Calculated properties

[r²SCAN] Pd5Au2Te (I4/mmm): density of states at the Fermi level with spin-orbit coupling = 0.61 per eV per atom
[HSE06] tin(II) oxysulfate (P-42_1c): theoretical energy band gap = 4.59 eV
[r²SCAN] Gd6Al2SiS14 (P3), gadolinium-155 Mössbauer spectra: mean isomer shift δ with respect to a source in SmPd3 = 0.59 mm/s
[r²SCAN] MnRu2 (Cmcm): mean Mn spin moment together with the spin it induces in its surroundings = 2.55 μ_B
[r²SCAN] DyP5 (P2_1/m): rigidity modulus = 47.0 GPa, elastic modulus = 116 GPa, Poisson's ratio = 0.23, calculated density = 4.32 g/cm^3, bulk modulus (K) = 68.7 GPa, universal elastic anisotropy index = 0.40
[r²SCAN] beta-lithium orthotantalate: tantalum 5d occupation number per atom = 2.4, VBM-referenced center of mass of the occupied Ta 5d partial DOS = -3.28 eV, oxygen 2p occupation number per atom = 5.1, VBM-referenced center of mass of the occupied O 2p partial DOS = -1.78 eV
[r²SCAN] Y8CoCu2 (C2/m): C44 = 31.8 GPa, C55 = 14.2 GPa, C66 = 33.9 GPa, C15 = 0.0 GPa, C25 = -0.5 GPa, C35 = -5.7 GPa
[r²SCAN] Pd5ZnS (P4/mmm): interband part of Im ε(ω) at a photon energy of 0.5 eV = 20, interband part of Im ε(ω) at a photon energy of 0.75 eV = 34, interband part of Im ε(ω) at a photon energy of 1 eV = 63, interband part of Im ε(ω) at a photon energy of 1.25 eV = 54, interband part of Im ε(ω) at a photon energy of 1.5 eV = 45, interband part of Im ε(ω) at a photon energy of 2 eV = 21
[r²SCAN] B2 RhAl (Pm-3m): N_4d(EF) of Rh in states/(eV·Rh atom) = 0.27, N_3p(EF) of Al in states/(eV·Al atom) = 0.13
[r²SCAN] Pd3AuBi (P21/m): formation energy from the elements = -0.19 eV per atom
[r²SCAN] Sr13Ir2 (P-1): rigidity modulus = 8.7 GPa, elastic modulus = 21.3 GPa, Poisson's ratio = 0.23, calculated density = 3.45 g/cm^3, bulk modulus (K) = 13.0 GPa, universal elastic anisotropy index = 0.69
[r2SCAN+U] CrZrSnO6 (P4_2nm): Bader volume averaged over Cr sites = 6.9 Å^3, Bader volume averaged over Zr sites = 10.0 Å^3, Bader volume averaged over Sn sites = 10.0 Å^3, Bader volume averaged over O sites = 12.7 Å^3
[r2SCAN shifted to the HSE06 gap] Tl4WO5 (I4/m): ordinary refractive index at 589 nm = 2.88, refractive index along the c axis at 589 nm = 2.90
[r2SCAN+U+rVV10] thallium manganese chloride (Pnma): magnitude of the Mn spin magnetic moment with spin-orbit coupling = 4.44 μ_B
[r²SCAN] ordered Ta0.5Nb0.5RhSn (Pm): mean atomic volume = 19.5 Å3/atom
[r2SCAN+rVV10] PdGa2I8 (C2/m): mean atomic volume = 39.0 Å3/atom; vs measured: volume 39.67 Å³/atom (diffraction)
[r²SCAN] barium fluorosilicate (R-3m): EFG Vzz (F) = 11.9 ×10²¹ V/m², fluorine electric field gradient (EFG) asymmetry parameter = 0.30
[r²SCAN] Y2RhAl4Ge2 (I4/mmm): Bader volume averaged over Y sites = 16.6 Å^3, Bader volume averaged over Rh sites = 37.6 Å^3, Bader volume averaged over Al sites = 9.2 Å^3, Bader volume averaged over Ge sites = 32.0 Å^3
[r²SCAN] Na2LiAs (P6_3/mmc): EFG Vzz (Na) = -0.39 ×10²¹ V/m², sodium electric field gradient (EFG) asymmetry parameter = 0.00, Na quadrupolar coupling magnitude = 0.988 MHz, max. NQR freq. (Na) = 0.494 MHz, EFG Vzz (Li) = 0.28 ×10²¹ V/m², lithium electric field gradient (EFG) asymmetry parameter = 0.00
[r²SCAN] Sr2MgAu4Al3 (P-4m2): interband part of Im ε(ω) at a photon energy of 3 eV = 4.7, interband part of Im ε(ω) at a photon energy of 5 eV = 5.2
[r2SCAN+U] Na2LiMnF6 (P2_1/c): formation energy from the elements = -2.98 eV per atom
[r²SCAN] Y3Mg2 (P4/mmm): rigidity modulus = 23.8 GPa, elastic modulus = 60.3 GPa, Poisson's ratio = 0.26, calculated density = 3.61 g/cm^3, bulk modulus (K) = 42.7 GPa, universal elastic anisotropy index = 3.5
[r²SCAN] BaSr2ZrO5 (Immm): distance between the nearest zirconium and oxygen atoms = 2.04 Å, distance between the nearest strontium and oxygen atoms = 2.45 Å, distance between the nearest barium and oxygen atoms = 3.02 Å
[r²SCAN] Ba4Cu3In (Pmm2): unscreened Drude plasma frequency ħω_p = 2.50 eV, lowest principal unscreened plasma frequency = 1.59 eV, lowest bulk plasmon energy = 8.07 eV, Q_LSP (−ε′/ε″) at 633 nm = 0.45, solar-weighted absorptance of an optically thick sample = 45 %, fraction of daylight transmitted by a 10-nm-thick film = 43 %
[r²SCAN] SrMg6Zn6 (Immm): N_4d(EF) of Sr in states/(eV·Sr atom) = 0.94, N_3d(EF) of Zn in states/(eV·Zn atom) = 0.005
[r²SCAN] AgMo6S8 (R-3): mean atoms-in-molecules (AIM) charge on Ag = 0.52 e, mean atoms-in-molecules (AIM) charge on Mo = 1.06 e, mean atoms-in-molecules (AIM) charge on S = -0.86 e
[r²SCAN] Ta2RuRh (I4/mmm): resistivity–mean free path product along the worst axis = 7.17 ×10⁻¹⁶ Ω m²
[r²SCAN] Dy5Ge3B (P6_3/mcm): density of states at the Fermi level = 0.76 per eV per atom
[r²SCAN] zircon-type samarium vanadate: Bader volume averaged over Sm sites = 14.8 Å^3, Bader volume averaged over V sites = 7.5 Å^3, Bader volume averaged over O sites = 15.5 Å^3
[r²SCAN] ordered AuIn0.5Al0.5 (R-3m): resistivity–mean free path product along the worst axis = 11.1 ×10⁻¹⁶ Ω m²
[r²SCAN] ScPtZn4 (Pmma): mean atomic volume = 16.4 Å3/atom
[r²SCAN] LaGa3Ge (Cmcm): optical dielectric constant (real part, 633 nm) = -2.4, ε2 at 633 nm = 32